alpha-PbO2-type GeO2 [Pbcn]; PBE+D3(BJ) (remark: doubtful: it includes the strain energy of another functional's geometry); heat of formation -1.7 eV per atom; vs experimental value: GeO2 (quartz type, P3121): formation enthalpy = -131.7 kcal/mol, or -1.904 eV/atom
HfSi₂N₄ [R3m], biaxially strained by -3% in the (11-20) plane, cell otherwise fixed; DFT-PBEsol; electron band mass 0.50 m0
intermetallic MgAl [P4/mmm]; PET-MAD-S 1.6 (machine-learned potential) (remark: without LO-TO splitting); highest optical phonon frequency at Γ 296 cm^-1
rock-salt LaS; WC; mean density of states in a window of roughly ±0.2 eV centred on EF 0.577 states/eV per atom; Fermi velocity averaged over the Fermi surface 6.907 10⁵ m/s
BAs [P6₃/mmc]; rVV10; heat of formation 0.4 eV per atom
TaTiSi2 [R-3m], -1% biaxial strain in the (0001) plane; PET-OMat-S (machine-learned potential); volume per atom 17 Å³/atom
ordered Cd₀.₇₅Zn₀.₂₅S [P-43m], biaxially strained by +0.5% in the (001) plane; PET-OMat-S (machine-learned potential); strain energy per atom 0.227 meV atom⁻¹; ⟨σ∥⟩ (tension positive) 0.293 GPa
zinc-blende ZnS [F-43m]; GW (G0W0@PBE); computed lowest direct band-gap energy E_dir 3.159 eV; vs experimental value: band gap = 3.66 eV (β)
Ba₂TiRuO₆ (barium titanium ruthenium oxide) [Fm-3m], strained +3% in shear between [110] and [001]; DFT-PBE; mean density of states in a window of roughly ±0.2 eV centred on EF 0.246 states/eV per atom; spin polarization ratio near the Fermi energy -85.45 %; max. atomic spin moment ms 1.347 Bohr magnetons; strain energy per atom 3.641 meV atom⁻¹; shearing stress (τ) 2.974 GPa
Sb₂SeTe₂ [R3m], uniaxially strained by -1% along [11-20]; r2SCAN+D3(BJ) (remark: doubtful: the k-points may have missed a band edge, or a crossing of bands); computed bandgap 0.6 eV; vs experimental value: unstrained Sb2SeTe2 (alloy, R-3m): band gap = 0.42 eV (98 K, FTIR)
Ge2BiSb3Te8, sheet, +1.5% biaxial strain in its plane; PW91; computed lowest direct band-gap energy E_dir 0.446 eV
Ba2YCu5S6 [C2/m], -0.75% biaxial strain in the (100) plane; DFT-PBEsol; computed lowest direct band-gap energy E_dir 1.059 eV
antifluorite Li2Te [Fm-3m], +0.75% uniaxial strain along [001]; PBE0@PBE; computed bandgap 3.8 eV
B2 AuCd [Pm-3m], biaxially strained by +1% in the (110) plane; revPBE; mean density of states in a window of roughly ±0.2 eV centred on EF 0.249 states/eV per atom; Fermi velocity averaged over the Fermi surface 15.10 10⁵ m/s
Sn₂CTe₆ [C222], at 3 GPa; DFT-PBE; crystal density 4.804 g/cm^3; average nearest-neighbour interatomic distance 2.458 angstrom; shortest Te–neighbor distance in the first coordination shell 2.176 angstrom; relative volume change -13.12 %
ZrTi3O8 [P-4m2], -1.2% biaxial strain in the (001) plane; GFN1-xTB (tight binding); strain energy per atom 1.642 meV atom⁻¹; ⟨σ∥⟩ (tension positive) -2.014 GPa
CdMnTe₂ (cadmium manganese telluride) [Cm], uniaxially strained by +3.6% along [010]; MACE-MPA-0 (machine-learned potential); volume per atom 35 Å³/atom
TiTaMoSi6 [P2]; DFT (r2SCAN); average Ta-site bond length (10 nearest neighbors) 2.673 angstrom
ScInGa2O6 [P-3m1]; DFT-PBE (remark: doubtful: it includes the strain energy of another functional's geometry); heat of formation -2.1 eV per atom
anatase-type ZrO₂ [I4₁/amd], at the lattice parameters of SnO₂; DFT-PBEsol; average nearest-neighbour interatomic distance 2.057 angstrom; average Zr-site bond length (6 nearest neighbors) 2.075 angstrom
Mn₂VP₂O₉ [I4cm]; PBE+U; max. atomic spin moment ms 4.620 Bohr magnetons
ordered Ge₁.₅Si₁.₅N₄ [Pm], biaxially strained by -1.5% in the (100) plane; DFT-PBEsol (remark: doubtful); direction-averaged hole mass mh (harmonic mean) 9.033 m0
V₂O₅ (vanadium oxide) [I4/mmm], at 10 GPa; DFT-PBE; mean density of states in a window of roughly ±0.2 eV centred on EF 0.280 states/eV per atom
BiP (bismuth phosphide) [R3m]; DFT-PBEsol; crystal density 8.037 g/cm^3; average nearest-neighbour interatomic distance 2.742 angstrom; lattice parameter a 4.065 angstrom; lattice parameter c 10.39 angstrom; average P-site bond length (6 nearest neighbors) 2.928 angstrom
intermetallic LuAuSn [P6₃mc], at 1.5 GPa; DFT-PBEsol; lattice parameter a 4.580 angstrom; lattice parameter c 7.170 angstrom; crystal density 12.51 g/cm^3; average nearest-neighbour interatomic distance 2.801 angstrom; shortest Sn–neighbor distance in the first coordination shell 2.746 angstrom; largest Sn–ligand distance in the first coordination shell 3.291 angstrom
intermetallic Fe₈PtNi₃ [P-3m1]; DFT-PBEsol; volume per atom 12 Å³/atom
ordered Hf₀.₅Zr₁.₅CN [Cm], biaxially strained by +0.75% in the (100) plane; DFT-PBE; largest Zr–ligand distance in the first coordination shell 2.363 angstrom; lattice strain Δd/d0 of the (100) planes -0.449 %
NbSiC₂ [P6₃mc]; PET-MAD-S 1.6 (machine-learned potential); heat of formation 0.0 eV per atom
MgSiN2 [P3m1]; DFT-PBEsol; crystal density 3.071 g/cm^3; average nearest-neighbour interatomic distance 1.785 angstrom; lattice parameter a 3.086 angstrom; lattice parameter c 5.272 angstrom; average distance from the Si site to its first coordination shell 1.641 angstrom; vs experimental value: MgSiN2 (Pna21): density = 3.12 g/cm³ (X-ray density, X-ray powder diffraction)
NbAu7 [Im-3m]; DFT-PBE; heat of formation 0.2 eV per atom
HfC [Fm-3m], on the lattice of HfN; DFT-PBE; average nearest-neighbour interatomic distance 2.267 angstrom; average C-site bond length (6 nearest neighbors) 2.267 angstrom
laffittite (AgHgAsS₃), biaxially strained by -1.5% in the (001) plane; DFT-PBEsol; volume per atom 21 Å³/atom; vs experimental value: unstrained AgHgAsS3 (Cc): volume = 21.86 Å³/atom (diffraction)